| Formula | Space group | System | Method | Remark | ΔHf [eV per atom] | experiment |
|---|---|---|---|---|---|---|
| CoNiCuAl | #99 | - | vdW-DF-cx | doubtful: it includes the strain energy of another functional's geometry | -0.1 | - |
| Cu6Al | R-3 | - | PET-OMat-S (machine-learned potential) | - | 0.0 | - |
| Fe2Ru5Si | Pbam | - | r2SCAN meta-GGA | not the ground state | -0.1 | - |
| rhombohedral antimony selenide | #166 | - | r2SCAN meta-GGA | doubtful: it includes the strain energy of another functional's geometry | -0.3 | Sb2Se3 (Pnma): formation enthalpy -128.7 kJ/mol (298.15 K, weighted average of two determinations, calorimetry) |
| yttrium phosphate | #180 | - | LAK | doubtful: it includes the strain energy of another functional's geometry | -3.1 | - |
| Hf4ZrAg5 | #123 | - | optB88-vdW | - | 0.1 | - |
| CuMoSe3Te | #6 | - | r²SCAN+rVV10 | doubtful: it includes the strain energy of another functional's geometry | -0.2 | - |
| In5Al3As4Sb4 | #160 | - | PBEsol+D3(BJ) | doubtful: it includes the strain energy of another functional's geometry | -0.1 | - |
| L12 TiPd3 | #221 | - | HSE06 hybrid DFT | - | -0.8 | TiPd3 (P63/mmc): formation enthalpy -260 kJ/mol |
| cubic TiS2 | Fd-3m | - | rSCAN | - | -1.5 | TiS2 (P-3m1): formation enthalpy -407.1 kJ/mol (298 K) |
| Co2CuPtNi2Si6 | #6 | - | GGA-PBEsol | - | -0.4 | - |
| RbAg2TlSe2 | #12 | - | r2SCAN meta-GGA | - | -0.6 | - |
| Au2SnBi | #187 | P-6m2 order with 50% unlike pairs | BEEF-vdW | - | -0.1 | - |
| ScNbCN | #187 | - | GGA-PBEsol | - | -1.2 | - |
| MgIrAgIn | #215 | - | r2SCAN meta-GGA | - | -0.3 | - |
| Ga2B4N3As3 | #38 | - | r2SCAN meta-GGA | doubtful: it includes the strain energy of another functional's geometry | 0.0 | - |